{"compound": "HfO3Sr", "space_group": "R-3, No. 148", "system": "+1% equibiaxial strain in (0001)", "method": "HSE06", "calculated band gap [eV]": 6.1, "lab value": "unstrained HfO3Sr (cubic perovskite, Pm-3m): band gap = 6.1 eV"}
{"compound": "GeS4Sc2", "space_group": "C2/m, No. 12", "method": "PBEsol", "volumetric mass density [g/cm3]": 3.302, "⟨dNN⟩ [Å]": 2.530, "lattice parameter along the a axis [Å]": 13.82, "cell parameter along the b axis [Å]": 3.682, "lattice parameter c [Å]": 6.378, "angle between the a and c axes of the conventional cell [degrees]": 115.7}
{"compound": "LuNbO4", "space_group": "F-43m, No. 216", "method": "BEEF-vdW", "calculated band gap [eV]": 4.0}
{"compound": "PdRuZr4", "space_group": "P4/mmm, No. 123", "method": "SevenNet-l3i5 (machine-learned potential)", "remark": "doubtful: it relaxed to a cell whose proportions differ from the given one's by over 8%", "K0 [GPa]": 104}
{"compound": "PbCdO2", "space_group": "Pnma", "system": "at 8 GPa", "method": "r2SCAN", "calculated band gap [eV]": 1.6}
{"compound": "In2Mg3Se6", "space_group": "R3, No. 146", "method": "PBEsol", "E_f [eV atom⁻¹]": -0.9}
{"compound": "IrLa2", "space_group": "Pnnm, No. 58", "method": "r2SCAN+SOC", "density of states within about 0.4 eV of the Fermi energy [states/eV per atom]": 0.839}
{"compound": "HgLi2Se4Si", "space_group": "I-42m, No. 121", "method": "HSE06", "calculated Eg (direct) [eV]": 2.300}
{"compound": "C4MoSi2V", "space_group": "P3m1, No. 156", "method": "r2SCAN-L", "density of states within about 0.2 eV of the Fermi energy [states/eV per atom]": 0.452}
{"compound": "Nd3PbN", "space_group": "Pm-3m", "method": "r2SCAN", "cell volume per atom [Å^3/atom]": 26}
{"compound": "AlGa2InP4", "space_group": "Cm, No. 8", "method": "HSE06", "calculated band gap [eV]": 2.2}
{"compound": "CuNiSb2", "space_group": "P-3m1, No. 164", "system": "+2% equibiaxial strain in (11-20)", "method": "CHGNet 0.3.0 (machine-learned potential)", "lowest zone-centre optic mode frequency (negative when imaginary) [cm^-1]": 56.75}
{"compound": "SSb2SeTe", "space_group": "P2/m, No. 10", "method": "LDA", "Hill shear modulus [GPa]": 25.81, "VRH-averaged elastic modulus E [GPa]": 64.36, "highest Γ-point phonon frequency of the simulation cell [cm^-1]": 212.8, "isotropic Poisson ratio (VRH)": 0.247}
{"compound": "AlIn2P2Sb", "space_group": "P3m1, No. 156", "method": "HSE06", "remark": "without LO-TO splitting", "highest optical phonon frequency at Γ [cm^-1]": 359}
{"compound": "CsKLi2S4Sn2", "space_group": "Cm, No. 8", "method": "PET-OMAD-S (machine-learned potential)", "remark": "doubtful: the cell and its end members may not have kept one structure", "E_mix (ref. KLiSnS2 and CsLiSnS2, both C2/m) [meV per atom]": 9.989}
{"compound": "LaO6PZr", "space_group": "P312, No. 149", "method": "r2SCAN", "CBM effective mass [m_e]": 0.72}
{"compound": "CsGeH3", "space_group": "R3m, No. 160", "method": "QSGW", "calculated band gap [eV]": 3.5}
{"compound": "m-LaNbO4", "system": "-2% equibiaxial strain in (010)", "method": "r2SCANh", "calculated band gap [eV]": 5.1, "lab value": "unstrained LaNbO4 (monoclinic fergusonite, C2/c): band gap = 4.35 eV (powder, UV-vis diffuse reflectance)"}
{"compound": "O4SbSc", "space_group": "Cmmm, No. 65", "system": "uniaxial [010] strain of -0.8%", "method": "RS-DDH", "calculated Eg (direct) [eV]": 3.848}
{"compound": "As2CuSr2Zn", "space_group": "P-6m2, No. 187", "method": "PBEsol", "E_f [eV atom⁻¹]": -0.7}
{"compound": "C2HfNb", "space_group": "R3m, No. 160", "method": "r2SCAN", "remark": "without LO-TO splitting", "highest optical phonon frequency at Γ [cm^-1]": 690}
{"compound": "F6NaRhTl2", "space_group": "Fm-3m, No. 225", "method": "PET-OMAD-S (machine-learned potential)", "cell volume per atom [Å^3/atom]": 15, "lab value": "volume = 15.49 Å³/atom (diffraction)"}
{"compound": "Ba2MgO3", "space_group": "P-3m1", "method": "rigid-ion Morse (force field)", "remark": "doubtful: the cell is unstable against strain in DFT", "elastic stiffness coefficient c11 [GPa]": 61.07, "elastic stiffness coefficient c12 [GPa]": 89.10, "elastic stiffness coefficient c13 [GPa]": 56.49, "elastic stiffness coefficient c33 [GPa]": 150.3, "elastic stiffness coefficient c44 [GPa]": 52.48}
{"compound": "CuF2K", "space_group": "R-3m, No. 166", "method": "SevenNet-l3i5 (machine-learned potential)", "lowest zone-centre optic mode frequency (negative when imaginary) [cm^-1]": 115.8}
{"compound": "CMgTa3", "space_group": "Pm-3m, No. 221", "method": "PET-MAD-S 1.6 (machine-learned potential)", "K0 [GPa]": 193}
{"compound": "HgMg3Mn2Te6", "space_group": "P3m1, No. 156", "method": "MACE-MPA-0 (machine-learned potential)", "remark": "not the ground state", "cell volume per atom [Å^3/atom]": 35}
{"compound": "MoRh", "space_group": "P4/mmm, No. 123", "method": "r2SCAN", "lowest zone-centre optic mode frequency (negative when imaginary) [cm^-1]": 145.9, "ρab (phonon-limited, 300 K) [μΩ-cm]": 6.896, "ρc (phonon-limited, 300 K) [μΩ-cm]": 6.452, "electron-phonon coupling parameter": 0.363, "electron mean free path λ (300 K) [nm]": 13.12}
{"compound": "Sr2HfSe4", "space_group": "Pbam", "method": "r2SCAN", "CBM effective mass [m_e]": 0.54}
{"compound": "rutile MgF2", "space_group": "P42/mnm", "system": "started as rutile", "method": "G0W0+BSE", "binding energy of the lowest zero-momentum exciton [eV]": 1.761, "optical gap (lowest bright exciton) [eV]": 10.54, "RI at 589 nm (incl. excitons)": 1.380, "lab value": "refractive index = 1.38 (approximate)"}
{"compound": "OTi6", "space_group": "P-31m, No. 162", "system": "uniaxial [0001] strain of +3.6%, laterally clamped", "method": "PET-OMat-S (machine-learned potential)", "remark": "without LO-TO splitting", "highest optical phonon frequency at Γ [cm^-1]": 460}
{"compound": "NiAl", "space_group": "P63/mmc", "method": "HSE06", "density of states within about 0.2 eV of the Fermi energy [states/eV per atom]": 0.261, "mean Fermi speed [10⁵ m/s]": 10.07}
{"compound": "CdGaSn2", "space_group": "P4/mmm, No. 123", "system": "at the lattice parameters of InGaSn2", "method": "HISS", "remark": "doubtful", "density of states within about 0.2 eV of the Fermi energy [states/eV per atom]": 0.412, "mean Fermi speed [10⁵ m/s]": 11.07}